Task: estimate the r²SCAN result for cubic Cs₂RbIrCl₆ (cesium rubidium iridium chloride) (Fm3̄m, #225) (remark: doubtful: two programs disagree under PBEsol).
Answer: harmonic average of the effective mass of holes over crystal directions 3.606 m_e

Task: estimate the GGA-PBEsol result for orthorhombic intermetallic Fe₂CoNi (F222, #22).
Answer: density 8.788 g/cm³, mean nearest-neighbour (NN) spacing 2.453 angstrom and Fe–neighbour distance averaged over the 12 closest atoms 2.484 angstrom

Q: What does LDA give for tetragonal intermetallic NbIr (P4/mmm, #123)?
A: The min. optical phonon freq. at Γ (imag. as negative) is 153.3 cm-1.

Q: What does PET-OMAD-S+D3(BJ) (machine-learned potential) give for hexagonal InS (indium sulfide) (P6̄m2, #187)?
A: The V/N is 24.5 Å^3/atom.
Experimentally, InS (Pnnm) has a volume of 23.29 Å³/atom (diffraction).

Q: What does r²SCAN give for cubic Ba4 F1 O3 (Pm3̄m, #221)?
A: The formation energy per atom is -2.77 eV atom⁻¹.

Q: What does PET-OMat-S (machine-learned potential) give for monoclinic As1 Ca2 Mn2 P3 Rh2 (C2, #5)?
A: The transverse elastic wave velocity in the polycrystal is 3.180 km/s and the Debye temperature from elastic constants is 413.2 K.

Q: What does vdW-DF-C09 give for monoclinic Ag1 Br1 Cl1 (P2₁/m, #11)?
A: The formation energy per atom is -0.52 eV atom⁻¹.

Task: estimate the r²SCAN+D3(BJ) result for triclinic LiS₈ (lithium sulfide) (P1̄, #2) (remark: without LO-TO splitting).
Answer: highest phonon wavenumber at q = 0 (without LO–TO splitting) 713 cm-1

Q: What does LDA give for orthorhombic MgSn₃O₄ (magnesium tin oxide) (Amm2, #38) (remark: doubtful: it includes the strain energy of another functional's geometry)?
A: The formation energy per atom is -1.83 eV atom⁻¹.

Task: estimate the OFR2 result for tetragonal IrO₂ (iridium oxide) (P4₂/mnm, #136) (-2% strain applied along the [100] axis).
Answer: mean density of states in a window of roughly ±0.2 eV centred on EF 0.499 states/eV per atom, strain energy Es 1.169 meV atom⁻¹ and stress along the uniaxial loading direction (positive for tension) -1.643 GPa

Task: estimate the r²SCAN result for hexagonal In₃V₂NiSe₆ (indium vanadium nickel selenide) (P6̄2m, #189).
Answer: V/N 22.6 Å^3/atom

Q: What does BEEF-vdW give for tetragonal YTiNb₂Ge₂ (yttrium titanium niobium germanide) (P4mm, #99)?
A: The mean density of states in a window of roughly ±0.2 eV centred on EF is 0.854 states/eV per atom.

Task: estimate the SCAN+rVV10 result for orthorhombic intermetallic Ir₂RhAl₃ (Cmmm, #65) (-1% equibiaxial strain in (001)) (remark: doubtful: the average over energy may be far from the value at the Fermi level itself, and can even change the other way).
Answer: mean density of states in a window of roughly ±0.2 eV centred on EF 0.240 states/eV per atom

Task: estimate the GGA-PBEsol result for monoclinic Mg₄TaNbN₆ (magnesium tantalum niobium nitride) (Cm, #8) (+2.4% equibiaxial strain in (100)).
Answer: low-frequency dielectric constant 10.7

Q: What does WC give for Rb2MgH4 (I4/mmm) (on the lattice of Cs2MgH4)?
A: The theoretical energy gap is 3.02 eV.

Q: What does HSE give for monoclinic K3 S1 Se3 Ta1 (Cm, #8)?
A: The formation energy per atom is -1.26 eV atom⁻¹.